Calculated properties

With rev-vdW-DF2, we obtain for orthorhombic V₂WMoTe₈ (No. 25) ((010) in-plane biaxial strain of -0.75%) a lattice constant a of 3.534 Å, a lattice constant b of 13.64 Å, a lattice constant c of 6.130 Å, a density of 7.878 g/cm³, a mean distance to the nearest neighbour of 2.688 Å and a shortest distance from Te to its first shell of neighbours of 2.673 Å. Calculations on ErHfC4 (Pmmm) with PBEsol yield a density of states within about 0.2 eV of the Fermi level of 0.867 states/eV per atom, a spin polarisation near the Fermi level of -78.45 % and a largest spin moment on one atom of 2.351 μB. With LDA, we obtain for SnGe3 (Cmcm) a lowest optical phonon at the zone centre (negative if imaginary) of 42.80 cm⁻¹. With MACE-MPA-0 (machine-learned potential), we obtain for alpha-Sn (No. 227) ((111) in-plane biaxial strain of -0.5%) a volume of 36 Å³ per atom. As measured, unstrained Sn (Fd-3m) has a volume of 34.19 Å³/atom (diffraction). Calculations on a 2D sheet of Pb₃Ge₅S₃Se₅ with optB88-vdW yield a mean electron mass of 0.48 electron masses. With MACE-MPA-0 (machine-learned potential), we obtain for rhombohedral Mn₂CoNiSb₂ (No. 160) an elastic constant C44 of 58.82 GPa, a Poisson's ratio (Hill average) of 0.262, a longitudinal speed of sound in a polycrystal of 5.004 km/s, a transverse speed of sound in a polycrystal of 2.841 km/s and an elastic Debye temperature of 365.5 K. With PET-MAD-S 1.6+D3(BJ) (machine-learned potential), we obtain for AlB3N4 (Pmm2) a volume of 11 Å³ per atom. Calculations on wurtzite CdSe (No. 186) with HSE06@PBE yield a theoretical band gap of 1.4 eV. In experiments on it, the band gap is 1.7 eV (bulk). Calculations on rhombohedral La₂Au₄CdGe (No. 166) ((101̄0) in-plane biaxial strain of +2.4%) with PBEsol yield a strain normal to the (10-10) plane of -2.902 %. Calculations on Pd with CHGNet 0.3.0 (machine-learned potential) yield a shear modulus (Hill average) of 30.65 GPa, a Young's modulus (Hill average) of 86.48 GPa, a Poisson's ratio (Hill average) of 0.411, a longitudinal speed of sound in a polycrystal of 4.203 km/s, a transverse speed of sound in a polycrystal of 1.637 km/s and an elastic Debye temperature of 221.8 K. Measurements on it find a shear modulus of 50 GPa (fcc, 293 K), a Young's modulus of 117 GPa (cold worked), a Poisson's ratio of 0.39 (polycrystal, 295 K), a longitudinal speed of sound of 4540 m/s (fcc, 293 K), a transverse speed of sound of 2.005 km/s (cubic, 0 K) and a Debye temperature of 275 K (fcc, 298 K, calorimetric). Calculations on a 2D sheet of TaWSe₄ (fixed TaWS₄ cell) with PBEsol yield a density of states within about 0.2 eV of the Fermi level of 0.666 states/eV per atom. Calculations on Zn2VAsO7 (C2/m) (C2/m order with 0% unlike pairs) with PBE+U yield a volume of 12 Å³ per atom. Calculations on L10 CuNi (P4/mmm) (+1% uniaxial strain along [100]) with PBE yield an energy relative to the unstrained cell of 0.636 meV/atom and a uniaxial stress, positive in tension of 1.441 GPa. With r2SCAN, we obtain for rhombohedral In₃Ga₂As₅ (No. 160) ((112̄0) in-plane biaxial strain of +0.8%) a volume of 26 Å³ per atom. Calculations on monoclinic TiGe₂O₆ (No. 5) with r2SCAN yield a bulk modulus of 24 GPa. Calculations on trigonal PdCuAl₂ (No. 164) with EAM (force field) (remark: without LO-TO splitting) yield a top optical phonon of 258 cm⁻¹.